DFT results

r2SCAN meta-GGA predicts that Y2Pt2In intermetallic [P4/mbm] ((001) biaxial strain, ε = +1.5%) has an average volume per atom of 22 Å^3/atom.

DFT-LDA gives GaAlPAs [Pmm2] ((100) biaxial strain, ε = +2.25%) an average volume per atom of 22 Å^3/atom.

PET-OMat-S (machine-learned potential) gives GaB4N3P2 [R3m] an average volume per atom of 9 Å^3/atom.

DFT (PBEsol) gives the scandium nickel tin germanide Sc4Ni6SnGe3 [Pm] (P = 1.5 GPa) an average volume per atom of 15 Å^3/atom.

PET-MAD-S 1.6 (machine-learned potential) predicts that the francium bismuth antimonide Fr9Bi2Sb [Immm] ((010) biaxial strain, ε = -1.5%) (remark: doubtful: it relaxed to a cell whose proportions differ from the given one's by over 8%) has an average volume per atom of 58 Å^3/atom.

DFT (PBEsol) predicts that the zinc sulfide ZnS [P6_3mc] (P = 2.5 GPa) has an average volume per atom of 19 Å^3/atom. Experiment gives ZnS (16-layer polytype, P63mc) at ambient pressure a volume of 19.78 Å³/atom (diffraction).

r2SCAN+D3(BJ) gives the tungsten sulfide WS2 [P-6m2] an average volume per atom of 19 Å^3/atom. Experiment gives WS2 (R3m) a volume of 17.74 Å³/atom (diffraction).

DFT (PBEsol) predicts that CuGeSiP3 [Cm] has an average volume per atom of 18 Å^3/atom.

HSEsol predicts that the lead tin beryllium selenide PbSnBeSe3 [I4mm] has an average volume per atom of 24 Å^3/atom.

r2SCAN meta-GGA predicts that the cesium chromium telluride CsCr5Te8 [C2/m] (P = 0.5 GPa) has an average volume per atom of 28 Å^3/atom.

SevenNet-l3i5 (machine-learned potential) predicts that Sr2RhZn intermetallic [R3m] has an average volume per atom of 34 Å^3/atom.

HSE12s gives TiTa2NiSi4 [Pmm2] (at 3 GPa) an average volume per atom of 14 Å^3/atom.

HSE06 hybrid DFT predicts that Nb6Pd3Au intermetallic [Amm2] has an average volume per atom of 17 Å^3/atom.

r2SCAN meta-GGA gives the gold indium antimonide Au4InSb3 [Cmmm] ((010) biaxial strain, ε = +0.75%) an average volume per atom of 23 Å^3/atom.

SevenNet-0 (machine-learned potential) predicts that Mg2AgO6I [R3] (ordering with R3 symmetry, 100% of pairs unlike) has an average volume per atom of 12 Å^3/atom.

GFN1-xTB (tight binding) gives Rh8Cu intermetallic [I4/mmm] (P = 8 GPa) an average volume per atom of 14 Å^3/atom.

HSEsol predicts that the aluminum yttrium nitride Al9Y3N2 [P-3m1] has an average volume per atom of 18 Å^3/atom.

MACE-MPA-0 (machine-learned potential) predicts that hexagonal LiO [P63/mmc] (+1.5% uniaxial strain along [1-100]) has an average volume per atom of 9 Å^3/atom. As measured, unstrained LiO (P63/mmc) has a volume of 8.47 Å³/atom (diffraction).

r2SCAN meta-GGA gives KPbCoH6 [Cm] an average volume per atom of 12 Å^3/atom.

r2SCAN+rVV10 predicts that C8H6Se2 [P2_1/c] has an average volume per atom of 12 Å^3/atom.

DFT-LDA gives CsGeN [P4/nmm] an average volume per atom of 29 Å^3/atom.

DFT (PBEsol) predicts that Fe3In4 intermetallic [C2/m] has an average volume per atom of 18 Å^3/atom.

DFT-LDA predicts that Pb3ZnSeTe3 [P3m1] has an average volume per atom of 36 Å^3/atom.

r2SCAN meta-GGA gives Zr4SnC2Se [P-6m2] an average volume per atom of 17 Å^3/atom.

r2SCAN meta-GGA predicts that Al4SiC4 [P6_3mc] ((0001) biaxial strain, ε = -3%) has an average volume per atom of 11 Å^3/atom. In the lab, unstrained Al4SiC4 (P63mc) shows a volume of 11.20 Å³/atom (298 K, diffraction).

PET-MAD-S 1.6 (machine-learned potential) gives SrAl2S4 [I422] an average volume per atom of 24 Å^3/atom.

DFT (PBEsol) gives Ba2SnBi2 intermetallic [Immm] an average volume per atom of 37 Å^3/atom.

HSE06 hybrid DFT predicts that the calcium silver silicide CaAg2Si2 [I4/mmm] ((100) biaxial strain, ε = -2.4%) has an average volume per atom of 19 Å^3/atom.

DFT (PBEsol) predicts that the platinum telluride Pt3Te2 [Cmcm] has an average volume per atom of 20 Å^3/atom.

DFT (PBEsol) predicts that Zr2TiPd2Ni2As4 [Pm] ((001) biaxial strain, ε = +3%) has an average volume per atom of 17 Å^3/atom.

DFT (PBEsol) gives the calcium chloride CaCl2 [Pnma] an average volume per atom of 29 Å^3/atom. In experiments on CaCl2 (Pnnm), the volume is 28.09 Å³/atom (diffraction).

vdW-DF3-opt2 predicts that PtPdTe3Se [P3m1] has an average volume per atom of 24 Å^3/atom.